Calculated properties

Fe2TiO5 (space group Cmcm), (001) surface, 5.1 Å film by DFT (PBE) (remark: not the ground state; doubtful) => density of states within about 0.2 eV of the Fermi level 0.297 states/eV per atom, spin polarisation near the Fermi level 2.80 %
rutile GeO2 (space group P42/mnm), (110) surface, 9.4 Å film by DFT (r2SCAN) => calculated band gap 2.07 eV [experimental value: bulk GeO2 (rutile, P42/mnm): band gap 4.68 eV]
Na3As-type sodium antimonide, (0001) slab, 9.5 Å thick by HSE06@PBE => calculated band gap 1.11 eV [experimental value: bulk Na3Sb (α, P63/mmc): band gap 1.1 eV]
SnSi₂Ge₃ (space group P3m1), neutral vacancy on the Sn sublattice (V(Sn)), calculated in a cell of 24 atoms by DFT (PBE) => density of states within about 0.4 eV of the Fermi level 0.256 states/eV per atom
WMoSi₄ (space group C2/m), (100) slab, 8.1 Å thick by DFT (r2SCAN) => work function 4.57 eV
CoCuSn₂ (space group P-3m1), (10-10) slab, 10.3 Å thick by DFT (PBEsol) => mean distance to the nearest neighbour 2.519 Å, distance between the film's outermost nuclei 8.842 Å, shortest distance between two atoms 2.494 Å
GeSi₃ (space group Amm2), Al-on-Ge substitution (Al(Ge)), +0.75% (11-20) epitaxial strain, dopant fraction 1/8 by DFT (PBEsol) => calculated gap between filled and empty levels 0.000 eV
wurtzite InN (space group P63mc), (11-20) surface, 7.1 Å film by DFT (PBEsol) => mean distance to the nearest neighbour 2.099 Å, distance between the film's outermost nuclei 5.406 Å, shortest distance between two atoms 2.064 Å
PtIr3Ge2Si2 (space group Pm) by SCAN => density of states within about 0.4 eV of the Fermi level 0.270 states/eV per atom
FePt₂Ni (space group P4/mmm), Pd-on-Ni substitution (Pd(Ni)), 1-in-8 replacement by SevenNet-l3i5 (machine-learned potential) (remark: not the ground state) => substitution energy 0.07 eV
hcp rhenium (space group P6₃/mmc), (10-10) slab, 11.9 Å thick by DFT (PBEsol) => density of states within about 0.2 eV of the Fermi level 0.845 states/eV per atom
Ti2Mo2CN (space group I-4m2), neutral N vacancy, 30-atom cell by DFT (PBEsol) => density of states within about 0.4 eV of the Fermi level 0.710 states/eV per atom
MoSeTe (space group Cm) by PET-OMAD-S+D3(BJ) (machine-learned potential) => volume 20.8 Å³ per atom
WC-type molybdenum phosphide, (11-20) slab, 8.0 Å thick by DFT (PBEsol) => mean distance to the nearest neighbour 2.401 Å, distance between the film's outermost nuclei 6.670 Å, shortest distance between two atoms 2.370 Å
Nb₅Te₄ (space group I4/m) by PET-OMat-S (machine-learned potential) => volume 22.7 Å³ per atom [experimental value: volume 21.63 Å³/atom (diffraction)]
Fe₄Co, (100) surface slab, parent-cubic {211} orientation, thickness of about 11 Å, with replacement of the outermost iron by ruthenium by DFT (PBEsol) => work function 4.85 eV